First-principles data

Crystal  Symmetry  Case  Theory  Remark  Result  measured
delta-Pd₂Al₃  -  biaxially strained by +2% in the (11-20) plane, cell otherwise fixed  WC  -  density of states within about 0.2 eV of the Fermi level 0.243 states/eV per atom  -
CaAu5Zn  I-4m2  -  HSE12s+SOC  doubtful  density of states within about 0.2 eV of the Fermi level 0.333 states/eV per atom  -
MgPbSn2Te4  P2/m  -  PBEsol  -  lattice constant a 7.623 Å; lattice constant b 4.428 Å; lattice constant c 7.678 Å; density 6.653 g/cm³; mean distance to the nearest neighbour 3.080 Å; β of the conventional cell 109.4 °  -
CdHg₃Zn₂Te₆  #156  -  Stillinger-Weber (force field)  -  volume 31.8 Å³ per atom  -
V₂AgGa  #123  -  HSE06  doubtful: it includes the strain energy of another functional's geometry  formation energy 0.06 eV per atom  -
Pd₄CuIn  #156  -  MS1  doubtful: the cells may be in different spin or electronic states, so their differences needn't come from the stated change  density of states within about 0.2 eV of the Fermi level 1.260 states/eV per atom  -
O  #63  6 GPa  LDA  without LO-TO splitting  highest zone-center phonon 1624 cm⁻¹  -
frankdicksonite (BaF₂)  -  C2/m starting geometry  LDA  -  volume 18.6 Å³ per atom  volume = 19.86 Å³/atom (diffraction)
ZrTi₂O₆  #8  5 GPa  PBEsol  -  volume 11.1 Å³ per atom  -
SrCuAs  #194  -  SCAN  doubtful: the gap is so narrow that the bands may be crossed or inverted  calculated band gap 0.07 eV  -
Tl₂ZnSiTe₄  #121  -  SevenNet-0 (machine-learned potential)  -  formation energy -0.32 eV per atom  -
PbSi₃CGe₃  #25  biaxially strained by +2.4% in the (100) plane  PET-MAD-S 1.6 (machine-learned potential)  without LO-TO splitting  highest zone-center phonon 708 cm⁻¹  -
RuCu2  I4/mmm  -  r2SCAN  -  phonon-limited resistivity at 300 K 19.5 μΩ cm  -
Y₂SiMoO₈  #82  biaxially strained by +2.4% in the (001) plane, cell otherwise fixed  r2SCAN  -  static dielectric constant 16.5  -
Cd₃Pt₆CoNi₂  #12  -  GAM  -  density of states within about 0.4 eV of the Fermi level 0.968 states/eV per atom; spin polarisation near the Fermi level -62.22 %; largest spin moment on one atom 2.207 μB  -
Ta₂Ti₃Ni  #166  -  PBEsol  -  formation energy -0.09 eV per atom  -